First-principles data

crystal  space group  case  method  remark  result  experiment
CsKRbBiF6  R3, no. 146  -  r2SCAN+D3(BJ)-ATM  doubtful  directionally averaged hole effective mass (harmonic mean) 3.162 mₑ  -
BaLaPd6Au4  Immm, no. 71  -  r2SCAN  -  formation energy from the elements -0.60 eV/atom  -
Hf3Cu2Zn  P4/mmm  -  HSE06  -  formation energy from the elements -0.09 eV/atom  -
HfTaCu  P4/nmm, no. 129  -  r2SCAN  without LO-TO splitting  highest-frequency Γ mode without LO–TO splitting 180 cm-1  -
ordered Mg0.25Cd0.5Zn0.25O  Pmm2, no. 25  -  r2SCAN  -  lowest zone-center optical phonon frequency (negative if imaginary) 58.77 cm-1; Tr(κL)/3 at 300 K 15.84 W/(m·K); lattice thermal conductivity (κxx + κyy + κzz)/3 at 300 K with one isotope per element 16.65 W/(m·K)  -
CaMnF6  R-3  -  SevenNet-l3i5 (machine-learned potential)  -  lowest zone-center optical phonon frequency (negative if imaginary) 45.25 cm-1  -
ordered CuAl0.5Ga0.5S2  I-4, no. 82  -  r2SCAN  -  cell volume per atom 18.5 Å³ per atom  -
LaGaSe2  Pmc2_1, no. 26  -  LMBJ  -  calculated electronic band gap 0.80 eV  -
Sr2MnO2Cl2  I4/mmm, no. 139  -  r2SCAN+rVV10  -  max. atomic spin moment ms 4.215 μ_B  -
ordered FeTaTe0.5Se2.5  Pm, no. 6  -  r2SCAN  not the ground state  magnetization M 0.59 μB/atom  -
Ni2AuZn  Cmmm, no. 65  -  LAK  doubtful: it includes the strain energy of another functional's geometry  formation energy from the elements 0.04 eV/atom  -
Rb2SCl4IBr  I4, no. 79  keeping the K2SCl4IBr lattice  r2SCAN  without LO-TO splitting  highest-frequency Γ mode without LO–TO splitting 333 cm-1  -
ordered Cr3Al0.5Ga0.5N  Fm-3m, no. 225  -  PET-OMat-S (machine-learned potential)  -  modulus of rigidity (Hill average) 83.31 GPa; Young's modulus E in the Hill approximation 217.0 GPa; C11 337.1 GPa; C12 105.9 GPa; C44 66.74 GPa; Poisson's ratio (Hill) 0.302  -
LuSbTe  I4/mmm, no. 139  -  rev-vdW-DF2  -  cell volume per atom 27.6 Å³ per atom  -
BaZnO2  Cmcm  -  TASK  -  calculated minimum direct band gap 3.728 eV  -
LaNiC2  Amm2  -  r2SCAN  -  density of states within about 0.2 eV of the Fermi energy 0.481 states/eV per atom; average electron speed at the Fermi level 3.056 10⁵ m/s; modulus of rigidity (Hill average) 82.51 GPa; Young's modulus E in the Hill approximation 207.0 GPa; Poisson's ratio (Hill) 0.254; longitudinal wave speed cL in a polycrystal 6.151 km/s  -
ordered GeZr0.5Ti0.5O4  Imm2, no. 44  -  PBEsol  -  cell volume per atom 10.5 Å³ per atom  -
PdCu2  I4/mmm, no. 139  -  r2SCAN  -  density of states within about 0.2 eV of the Fermi energy 0.254 states/eV per atom; average electron speed at the Fermi level 9.144 10⁵ m/s; Drude plasma energy ħω_p averaged over directions 6.722 eV; in-plane Drude plasma frequency 6.427 eV; ħω_p,c 7.276 eV; ⟨ρλ⟩ (orientational average) 10.07 10⁻¹⁶ Ω m²  -
SnAgIn  P4/nmm, no. 129  -  N12  -  formation energy from the elements -0.04 eV/atom  -
SrPb2SnO  P4/mmm, no. 123  -  r2SCAN  without LO-TO splitting  highest-frequency Γ mode without LO–TO splitting 331 cm-1  -
TiTaCu  P4/nmm, no. 129  keeping the TiWCu lattice  optPBE-vdW  -  density of states within about 0.2 eV of the Fermi energy 0.911 states/eV per atom  -
AlB5P5As  Pm, no. 6  uniaxial strain ∥ [010]: +1%  GFN1-xTB (tight binding)  -  strain energy per atom 0.994 meV/atom; applied uniaxial stress (σ > 0 for tension) 2.356 GPa  -
PdCd  Pnma, no. 62  -  HSE06  -  cell volume per atom 17.2 Å³ per atom  PdCd (P4/mmm): volume 16.64 Å³/atom (diffraction)
wurtzite GaN  -  -  HISS  without LO-TO splitting  highest-frequency Γ mode without LO–TO splitting 745 cm-1  highest zone-centre phonon 692 cm⁻¹ (300 K, inelastic x-ray scattering)
ReRh2  Immm, no. 71  -  r2SCAN+rVV10  -  density of states within about 0.2 eV of the Fermi energy 0.821 states/eV per atom; average electron speed at the Fermi level 4.839 10⁵ m/s  -
NaKS  P4/nmm, no. 129  -  r2SCAN  -  cell volume per atom 27.6 Å³ per atom  -
SrRuIrO6  P312  -  MGGAC  doubtful  magnetization M 0.11 μB/atom  -
MgIn2SnN4  I-42m  -  HSE06  -  cell volume per atom 14.7 Å³ per atom  -
CsBrF2  C2/m  -  HSE06  -  cell volume per atom 32.4 Å³ per atom  -
H2BiSbS4  Cm  -  LDA  -  calculated electronic band gap 0.57 eV  -
V3Mo3Ge2Si  P-62m, no. 189  -  HSE06  -  density of states within about 0.2 eV of the Fermi energy 0.256 states/eV per atom  -
ordered ScP0.25As0.75  Cmmm, no. 65  uniaxial strain ∥ [010]: -1.5%  r2SCAN+SOC  -  cell volume per atom 19.9 Å³ per atom  -